Computed values

According to GFN1-xTB (tight binding), alpha-silicon nitride ((0001) biaxial strain, ε = +2.4%) has a volume of 11.8 Å³ per atom. Measurements on unstrained Si3N4 (P31c) find a volume of 10.49 Å³/atom (diffraction). According to MACE-MPA-0 (machine-learned potential), epsilon-cobalt monosilicide ((001) biaxial strain, ε = +3.6%) has a volume of 11.2 Å³ per atom. At the DFT-PBEsol level, Ni<sub>2</sub>InSb (Fm-3m, cubic) (at p = 6 GPa) shows a volume of 15.0 Å³ per atom. At the MACE-MPA-0 (machine-learned potential) level, GaLu<sub>3</sub>O<sub>6</sub> (Cm, monoclinic) shows a volume of 13.6 Å³ per atom. At the rev-vdW-DF2 level, ZnSnO2 (P21/m) shows a volume of 15.4 Å³ per atom. At the DFT-PBEsol level, ordered Mg<sub>0.75</sub>Cd<sub>0.25</sub>O (Pm-3m, cubic) shows a volume of 10.6 Å³ per atom. According to MACE-MPA-0 (machine-learned potential), MoFeB<sub>8</sub> (C2/m, monoclinic) (uniaxial strain ε = -2.25% along [010]) has a volume of 7.8 Å³ per atom. At the PET-OMat-S (machine-learned potential) level, Ti<sub>2</sub>ZnSn (Pmmm, orthorhombic) (at p = 4.5 GPa) shows a volume of 16.8 Å³ per atom. At the DFT-PBEsol level, PtAu (P4/mmm, tetragonal) ((110) biaxial strain, ε = -0.5%) shows a volume of 15.9 Å³ per atom. According to PET-MAD-S 1.6 (machine-learned potential), Mo3C2 (P63/mmc) has a volume of 12.2 Å³ per atom. At the vdW-DF-cx level, GaS (R-3m) shows a volume of 21.5 Å³ per atom. In experiments on GaS (P63/mmc), the volume is 21.57 Å³/atom (diffraction). According to r2SCAN+rVV10, SnMgS<sub>2</sub> (P4mm, tetragonal) (at p = 2 GPa) has a volume of 23.1 Å³ per atom.